Computed values

In3Ga2AlN6 in P3m1 (-0.5% uniaxial strain along [0001]) was studied in GFN1-xTB (tight binding), where its average volume per atom equals 14.9 Å³/atom.
MoSSe in P6_3mc, no. 186 was studied in PBE+D3(BJ), where its average volume per atom equals 18.4 Å³/atom.
Within CHGNet 0.3.0 (machine-learned potential), L12 AuCu3 in Pm-3m, no. 221 (uniaxial [001] strain of +1%) is found to have an average volume per atom of 13.4 Å³/atom. Experiment gives unstrained AuCu3 (Pm-3m) a volume of 13.08 Å³/atom (diffraction).
SnGeSi2O8 in Pm (+1.6% uniaxial strain along [001]) was studied in PBEsol, where its average volume per atom equals 9.4 Å³/atom.